Na$_{2}$MnSnSe$_{4}$ (P-4)
functional: LDA
largest spin moment on one atom: 4.597 μB

VCl2I (Cmcm)
functional: HSE06
largest spin moment on one atom: 1.860 μB

orthorhombic perovskite NaUO$_{3}$
functional: Hartree-Fock
largest spin moment on one atom: 0.894 μB
expt.: ordered moment = 0.2 μB (for U, roughly, at a low temperature, by neutron diffraction, on a powder)

Ac$_{2}$O$_{3}$ (P-3m1), N atom occupying an O lattice site (6-fold site), substituted fraction x = 1/27
functional: PBEsol
remark: doubtful: two programs disagree under PBEsol
largest spin moment on one atom: 0.795 μB

Cs2FeH4 (I4/mmm)
functional: PBEsol+SOC
largest spin moment on one atom: 2.032 μB
largest orbital moment on one atom, in size: 0.194 μB

MgCd$_{2}$CuO$_{4}$ (Cmmm)
functional: PBEsol+U
largest spin moment on one atom: 0.625 μB

TcCl$_{3}$ (R-3m), Fe atom occupying a Tc lattice site, substituted fraction x = 1/6
functional: r2SCAN+D3(BJ)
remark: doubtful: the cells may be in different spin or electronic states, so their differences needn't come from the stated change
largest spin moment on one atom: 3.314 μB

CaMnF$_{6}$ (Fm-3m)
functional: PBEsol
largest spin moment on one atom: 2.670 μB

LaBrI$_{2}$, S atom occupying a Br lattice site in a sheet, substituted fraction x = 1/8
functional: SCAN+rVV10
remark: doubtful: differences from other cells or methods may come from unequal k-meshes, smearings or other settings
largest spin moment on one atom: 0.475 μB

Ga$_{4}$P$_{3}$As (R3m), neutral Ga vacancy (site 5 of 8), 48-atom simulation cell
functional: r2SCAN+rVV10
largest spin moment on one atom: 0.352 μB

NiAlS$_{2}$ (I-42d), (110) face, 7.3 Å thick
functional: HSEsol
largest spin moment on one atom: 0.973 μB

CaCuCl$_{4}$ (I4/mcm)
functional: HSE06
largest spin moment on one atom: 0.625 μB

Rb$_{2}$AgCuBr$_{4}$Cl$_{2}$ (I4/mmm), Te atom occupying a Cl lattice site, substituted fraction x = 1/8
functional: r2SCANh
largest spin moment on one atom: 0.330 μB

KTaO3 (C2/m), neutral Li interstitial, 30-atom cell
functional: HSE06
remark: doubtful: differences from other cells or methods may come from unequal k-meshes, smearings or other settings
largest spin moment on one atom: 0.362 μB

K$_{3}$Nb$_{2}$BiO$_{9}$ (P-3m1), neutral Nb vacancy, 30-atom simulation cell
functional: r²SCAN
remark: doubtful: two programs disagree under PBEsol
largest spin moment on one atom: 0.892 μB

RbFeS$_{2}$ (Immm)
functional: PBEsol
largest spin moment on one atom: 2.442 μB
expt.: RbFeS2 (C2/c): ordered moment = 1.8 μB (powder, for Fe, neutron diffraction)